Computed values

compound & symmetry & case & method & remark & result & lab value \\
\hline
SnCoIrCr & F-43m, no. 216 & - & r2SCAN & doubtful: it includes the strain energy of another functional's geometry & formation energy per atom -0.10 eV/atom & - \\
Au8Sn3 & C2/m & - & SevenNet-0 (machine-learned potential) & doubtful: it relaxed to a cell whose proportions differ from the given one's by over 8% & formation energy per atom -0.08 eV/atom & - \\
ordered VSe$_{1.5}$Te$_{0.5}$ & R3m, no. 160 & - & r2SCAN+rVV10 & - & V/N 21.7 Å3/atom & - \\
FeTl$_2$FCl$_3$ & Immm, no. 71 & - & r2SCAN & not the ground state & maximum local spin moment 3.510 μB & - \\
Pd$_3$Cu$_5$Co & Imm2, no. 44 & at 5 GPa & PBEsol+DMFT & - & maximum dynamically screened moment of a d shell in the paramagnetic state 1.733 μB; max. instantaneous d moment 1.888 μB & - \\
FeSi-type chromium monogermanide & - & - & MACE-MPA-0 (machine-learned potential) & - & V/N 13.8 Å3/atom & - \\
Y3GaO6 & Cmc21 & at 2.5 GPa & PBEsol & - & electron band mass 0.47 m_e & - \\
Mg$_4$BeS$_5$ & R3m, no. 160 & - & PET-OMat-S (machine-learned potential) & - & C$_{44}$ 16.23 GPa; Hill-averaged Poisson ratio 0.346; longitudinal sound velocity v$_l$ (polycrystalline) 6.434 km/s; transverse acoustic velocity v$_T$ in polycrystalline form 3.118 km/s; Debye temperature Θ$_D$ from the average sound velocity 376.1 K & - \\
PdLa$_4$O$_7$ & C2/m, no. 12 & -1% uniaxial strain along [001] & PET-OMAD-S (machine-learned potential) & - & V/N 15.3 Å3/atom & unstrained PdLa4O7 (C2/m): volume = 15.51 Å³/atom (diffraction) \\
InZnY$_2$ & Fm-3m, no. 225 & - & r2SCAN & - & D(E) averaged from about 0.2 eV below to about 0.2 eV above E$_F$ 0.632 states/eV per atom; average Fermi velocity 3.806 10⁵ m/s; relative energy E$_{rel}$ (reference: P4/mmm structure) 13.81 meV per atom & - \\
Sn$_2$InAg$_4$Sb & I4/mmm, no. 139 & - & WC & - & D(E) averaged from about 0.2 eV below to about 0.2 eV above E$_F$ 0.472 states/eV per atom & - \\
Nb2Pd & P4/nmm & - & optPBE-vdW & - & D(E) averaged from about 0.2 eV below to about 0.2 eV above E$_F$ 0.867 states/eV per atom & - \\
C14H4S12 & P21 & -2.4% uniaxial strain along [100] & GW (G0W0@r2SCAN) & - & calculated bandgap energy 2.95 eV & - \\
FeNb2Ga2 & P4/mbm & - & MS-PBEl & - & V/N 15.6 Å3/atom & - \\
Ga$_4$PdCo$_2$Ir & C2, no. 5 & - & SevenNet-0 (machine-learned potential) & - & incompressibility 152 GPa & - \\
NbZrC$_2$ & P-6m2, no. 187 & at 5 GPa & revTPSS & - & calculated bandgap energy 0.00 eV & - \\
YGe$_3$ & Cmcm, no. 63 & - & r2SCAN & - & a-axis lattice constant 4.016 angstrom; cell length b 21.08 angstrom; lattice constant c 3.904 angstrom; calculated density 6.165 g/cm^3; average distance from each atom to its closest neighbor 2.606 angstrom; shortest Y–X distance (X in the first shell) 2.965 angstrom & - \\
TbOF & Cmme, no. 67 & - & PBEsol & - & V/N 11.8 Å3/atom & - \\
VRbN$_2$ & Fd-3m, no. 227 & - & RPA@r2SCAN & - & formation energy per atom -0.67 eV/atom & - \\
RaMnTeO6 & P312 & at 6 GPa & SCAN & - & hole effective mass (harmonic mean over directions) 2.364 m_e; maximum local spin moment 2.695 μB & - \\
HfBaAsPO$_8$ & Cm, no. 8 & - & r2SCAN & - & calculated direct gap E$_g$,dir 5.230 eV & - \\
Ru$_3$V & Pm-3m, no. 221 & - & PBEsol+DMFT & - & maximum dynamically screened moment of a d shell in the paramagnetic state 0.147 μB; max. instantaneous d moment 1.836 μB; mass enhancement factor 1.227 & - \\
scheelite-type lead tungstate & - & +0.5% uniaxial strain along [001] & PBEsol & - & electron band mass 0.97 m_e & - \\
BaGa2In2O7 & R32 & - & N12 & - & V/N 19.8 Å3/atom & - \\
Pu2InSi & P4/mmm & - & HSE06 & not the ground state; doubtful: it relaxed to a cell whose proportions differ from the given one's by over 8% & calculated bandgap energy 0.00 eV & - \\
AlRe$_8$Ti$_3$ & P3m1, no. 156 & +3% biaxial strain in the (0001) plane & r2SCAN & doubtful: the average over energy may be far from the value at the Fermi level itself, and can even change the other way & D(E) averaged from about 0.4 eV below to about 0.4 eV above E$_F$ 0.785 states/eV per atom & - \\
CoCu$_2$Se$_3$ & Pmmn, no. 59 & - & PBEsol & - & spectral reflectance at 589 nm 52.28 %; real refractive index (589 nm) 2.004; k (589 nm) 2.788; real refractive index (193 nm) 1.643; k (193 nm) 1.600 & - \\
Co2NiO3 & P-3m1 & - & PBEsol & not the ground state; doubtful & net magnetization 0.96 μB per atom & - \\
AuV & Pm-3m, no. 221 & - & PBEsol+SOC & - & net magnetization 1.18 μB per atom & - \\
Cr$_2$OSBr$_2$ & Pmmn, no. 59 & at 1 GPa & mBEEF & - & maximum local spin moment 3.106 μB & - \\
Sc2Te2Se & Immm & - & PBEsol & without LO-TO splitting & top zone-centre optical mode 259 cm⁻¹ & - \\
ordered PtSSe$_{0.5}$Te$_{0.5}$ & P2$_1$/m, no. 11 & at 0.5 GPa & r2SCAN+D3(BJ) & - & longest Te–neighbour distance in the first coordination sphere 2.665 angstrom; relative volume change -2.273 % & - \\